First-principles data

| crystal | space group | system | theory | result | lab value |
|---|---|---|---|---|---|
| AlAsO4 | #82 | - | MACE-MPA-0 (machine-learned potential) | cell volume per atom 18 Å3/atom | AlAsO4 (P3121): volume 13.68 Å³/atom (diffraction) |
| MnSe2O6 | #14 | Sb_{Se}, 12.5% Sb-doped | GGA-PBEsol | net μ_spin per cell 11 Bohr magnetons; maximum atom-resolved spin moment 2.668 Bohr magnetons | - |